First-principles data

crystal	space group	case	theory	remark	result	measured
ilmenite-type MgGeO3	R-3	-	PBE	-	Hill-averaged shear modulus GH 92.21 GPa; VRH-averaged elastic modulus E 232.9 GPa; C11 333.9 GPa; C12 127.5 GPa; C13 73.12 GPa	-
ordered SnGeTe2.25S0.75	P1	uniaxially strained by -3% along [100]	rVV10	-	V/N 32 Å3/atom	-
InTe	-	sheet	PBE0@PBE	-	computed smallest valence-to-conduction band gap at the same k-point 2.642 eV	-
YInN2	R-3m	at the lattice parameters of ScInN2	rev-vdW-DF2	-	hole effective mass (harmonic mean over directions) 0.402 m₀	-
ordered Cd0.5Zn0.5S	R3m	-	MACE-MPA-0 (machine-learned potential)	-	softest optical mode frequency at q = 0 (negative if unstable) 55.54 cm-1	-
stannite-type Cu2HgGeS4	-	uniaxial strain ∥ [110]: +2.25%, transverse dimensions constant	PBEsol	-	computed band-gap energy 0.0 eV	unstrained Cu2HgGeS4 (high-temperature orthorhombic, Pmn21): band gap 1.6 eV
low quartz (SiO2)	-	-	GW (G₀W₀@PBE)	-	computed band-gap energy 9.0 eV	band gap 9.0 eV (quartz, approximate)
ordered CsZnCl1.5Br1.5	P-6m2	(10-10) in-plane biaxial strain of +2.4%	PBEsol+D3(BJ)	-	energy relative to the unstrained structure 4.459 meV atom⁻¹; average of the two in-plane principal stresses (tension taken as positive) 1.040 GPa	-
Sc2AlBN4	Cm	-	AM05	-	computed smallest valence-to-conduction band gap at the same k-point 2.450 eV	-
ordered Sn0.5Ge0.5O	P4/nmm	(001) in-plane biaxial strain of +0.75%	rev-vdW-DF2	-	V/N 16 Å3/atom	-
ordered Mg0.5Zn0.5Te	P3m1	-	PBEsol	-	softest optical mode frequency at q = 0 (negative if unstable) 35.57 cm-1	-
CuI	P3m1	-	TPSS	doubtful: it includes the strain energy of another functional's geometry	energy difference ΔE with respect to the wurtzite phase -30.10 meV atom⁻¹	-
TiN	P63/mmc	-	PBE	-	density of states within about 0.2 eV of the Fermi energy 0.374 states/eV per atom	-
Dy6Fe16In6Al	Fm-3m	-	PBE	4f levels left out	computed E_CBM − E_VBM over the mesh k-points only (may exceed the true Eg, taken as 0 if below 0.1 eV) 0.00 eV	-
TaSbV2O10	Pm	-	PBE	-	average nearest-neighbor distance at the 6-coordinate Sb site 1.990 Å	-
InGaTlSb3	Imm2	-	r²SCAN	doubtful	density of states within about 0.2 eV of the Fermi energy 0.015 states/eV per atom	-
sphalerite ZnSe	-	-	HSE06@PBE	-	computed band-gap energy 2.3 eV	band gap 2.67 eV (cubic, 300 K)
ordered HgS0.5Te0.5	R-3m	-	PBEsol	-	density ρ 9.846 g/cm^3; mean distance to the closest neighbouring atom 2.823 Å; cell parameter a 4.018 Å; c lattice constant 20.29 Å; closest interatomic contact involving mercury 2.772 Å	-
WCr3O8	Pm	(001) in-plane biaxial strain of -1%	MACE-MPA-0 (machine-learned potential)	-	V/N 11 Å3/atom	-
ordered W0.5Mo0.5Ge0.5Si1.5	Pm	(001) in-plane biaxial strain of +1%	optB88-vdW	-	density of states within about 0.4 eV of the Fermi energy 0.152 states/eV per atom	-
L10 NiFe	P4/mmm	-2% biaxial strain in the (001) plane	PBEsol	-	net magnetic moment μ 1.5 Bohr magnetons per atom	unstrained Fe0.5Ni0.5 (alloy, Fm-3m): saturation moment per atom 1.69 μB (experimental value quoted from Swartzendruber et al.)
6H-SiC	-	input structure in space group P63mc	PBE+D3	doubtful: it includes the strain energy of another functional's geometry	formation enthalpy -0.4 eV atom⁻¹	formation enthalpy -65.2 kJ/mol (6H, 298 K)
K3Ca2SbO6	Fddd	-	AM05	-	computed band-gap energy 2.9 eV	-
B6O	R-3m	uniaxially strained by -1.5% along [0001]	SCAN	-	energy relative to the unstrained structure 2.677 meV atom⁻¹; uniaxial stress (tension positive) -7.445 GPa	-
Fe6Co6PtNi	P4mm	at 8 GPa	LDA	-	density of states within about 0.4 eV of the Fermi energy 1.004 states/eV per atom; spin polarisation in the vicinity of the Fermi level -56.24 %; max. atomic spin moment ms 2.663 Bohr magnetons	-
ordered Hg0.5Zn0.5S	Cm	uniaxially strained by +3% along [010]	PBEsol	-	V/N 22 Å3/atom	-
Hf3ZrO8	P-1	P-1 order with 41% unlike pairs	PBEsol	-	formation enthalpy -3.7 eV atom⁻¹	-
ZrCr6Ge6	P6/mmm	-	PBE	-	net magnetic moment μ 0.0 Bohr magnetons per atom	-
NaCsNbSe2	P3m1	-	PET-OMat-S (machine-learned potential)	-	softest optical mode frequency at q = 0 (negative if unstable) 45.35 cm-1	-
SnGeSi6	R3m	+3.6% biaxial strain in the (0001) plane, other dimensions held	SevenNet-0 (machine-learned potential)	-	softest optical mode frequency at q = 0 (negative if unstable) 103.2 cm-1	-
rorisite (CaFCl)	-	-	PBE	doubtful	hole effective mass (harmonic mean over directions) 6.353 m₀	-
Fe3Co5	Pmm2	uniaxially strained by +1.5% along [001]	EAM (force field)	-	energy relative to the unstrained structure 1.203 meV atom⁻¹; uniaxial stress (tension positive) 2.424 GPa	-